First-principles data

Compound & Space group & Case & measured & Functional & Average volume per atom [Å³/atom] \\
\hline
Si$_{2.25}$Fe$_{0.75}$N$_4$ & P6$_3$/m & random substitutional alloy & - & r²SCAN & 11 \\
CaNi$_4$O$_8$ & R$\bar{3}$m & - & - & r²SCAN+U & 12 \\
SrRuO4 & I41/a & - & - & r²SCAN & 15 \\
HfSe$_{0.333}$S$_{2.667}$ & P2$_1$/m & random substitutional alloy & - & r²SCAN+rVV10 & 21 \\
merenskyite (PdTe$_2$) & - & - & volume = 23.90 Å³/atom (113 K, diffraction) & r²SCAN+rVV10 & 24 \\
(In$_{0.104}$La$_{0.896}$)$_2$O$_3$ & Ia$\bar{3}$ & random substitutional alloy & - & r²SCAN & 18 \\
C5H10Ag2N4S2 & P2/c & - & volume = 11.71 Å³/atom (293 K, diffraction) & r²SCAN+rVV10 & 11 \\
TaNbN (73.3% Ta) & P$\bar{6}$m2 & random substitutional alloy & - & r²SCAN & 11 \\
MgSeS (62.2% S) & F$\bar{4}$3m & random substitutional alloy & - & r²SCAN+rVV10 & 24 \\
Bi2Fe4O9 & Pbam & - & volume = 13.34 Å³/atom (diffraction) & r²SCAN+U & 14 \\
Cr$_{2.25}$V$_{0.75}$Ge & Pm$\bar{3}$n & random substitutional alloy & - & r²SCAN & 13 \\
HgAlCl$_4$ & P$\bar{1}$ & - & - & r²SCAN+rVV10 & 26 \\
Hf$_{0.367}$Zr$_{0.633}$S$_3$ & P2$_1$/m & random substitutional alloy & - & r²SCAN+rVV10 & 21 \\
Pb0.933Ag0.067Te & Fm-3m & random alloy & - & r²SCAN+rVV10 & 33 \\
3R-GaSe & - & - & GaSe (P63/mmc): volume = 24.13 Å³/atom (diffraction) & r²SCAN+rVV10 & 25 \\
Mn$_3$InC & Pm$\bar{3}$m & - & - & r²SCAN & 14 \\
La4Zr3O12 & P1 & - & - & r²SCAN & 15 \\
alpha-FeSO4 & Cmcm & - & FeSO4 (Pnma): volume = 11.81 Å³/atom (293 K, diffraction) & r²SCAN+U & 12 \\
CrTe$_3$ & P2$_1$/c & - & - & r²SCAN+rVV10 & 29 \\
Ti$_3$VC$_4$ & Cmmm & - & - & r²SCAN & 10 \\
Ba$_2$O & P4/nmm & - & - & r²SCAN+rVV10 & 41 \\
InSe$_2$ & C2/m & - & - & r²SCAN+rVV10 & 26 \\
Cr2Te3 & P-31c & - & volume = 24.27 Å³/atom (diffraction) & r²SCAN & 26 \\
Cd0.886Zn0.114Te & F-43m & random alloy & - & r²SCAN+rVV10 & 34 \\